crystal, space group, system, observed, method, remark, volume [Å³ per atom]
NiAlCl6, #12, -, -, rev-vdW-DF2, -, 21.3
Mg2PbHg4Te7, #160, -, -, DFT (PBEsol), -, 35.7
ScBi3Ru2O9, C2/m, at 15 GPa, -, r2SCAN meta-GGA, -, 12.1
Cs2Sr2AsSb, #99, -, -, SevenNet-0 (machine-learned potential), doubtful: it relaxed to a cell whose proportions differ from the given one's by over 8%, 45.6
C4N5S3, #2, at 4.5 GPa, "C4N5S3 (P21/c) at ambient pressure: volume = 13.66 Å³/atom (293 K, diffraction)", r2SCAN+rVV10, -, 11.5
VMo8, #139, -, -, HSE06 hybrid DFT, -, 15.1
LaCrCl2F4, #139, spins alternating (110) planes, -, r2SCAN+rVV10, -, 22.7
In3AlP2Sb2, #38, +1% uniaxial strain along [100], -, PET-OMAD-S (machine-learned potential), -, 28.4
Be3CdS4, P-43m, -, -, PBEsol+D3(BJ), -, 16.2
C12H24P2Te2, #2, -, -, rVV10, "doubtful: the cells may differ in a second way, such as a distortion that only some of them made, so their differences needn't come from the stated change", 10.1
Rb3KZn2Pb2, Pm, -, -, DFT (PBEsol), -, 38.3
Na4HgP2, #166, -, volume = 26.32 Å³/atom (diffraction), r2SCAN meta-GGA, -, 26.0